formula	symmetry	system	observed	method	remark	result
VCoO3	No. 63	-	-	DFT-r2SCAN	without LO-TO splitting	maximum zone-center phonon frequency (no LO-TO splitting) 939 cm⁻¹
ordered SrS0.75Se0.25	No. 221	-	-	DFT-r2SCAN	-	harmonic average of the effective mass of holes over crystal directions 0.527 m_0
Al2RuPt	No. 225	-	-	DFT-r2SCAN	-	E_f -0.99 eV per atom
TeCl3	No. 8	-	-	rVV10	without LO-TO splitting	maximum zone-center phonon frequency (no LO-TO splitting) 294 cm⁻¹
CdSrBaP2	No. 36	-	-	DFT-HSE06	-	calculated E_g 1.59 eV
AcBr2I	Cmcm	+3% uniaxial strain along [010], other dimensions held	-	DFT-PBEsol	-	ε_s 10.4
Ti2PtPdGa2	P-6m2	-	-	DFT-HSE06	doubtful: it includes the strain energy of another functional's geometry	E_f -0.84 eV per atom
CdAg2GeS4	No. 121	-	CdAg2GeS4 (Pna21): band gap 2.32 eV (UV/vis/NIR diffuse reflectance)	DFT-HSE06	-	calculated lowest direct bandgap 1.667 eV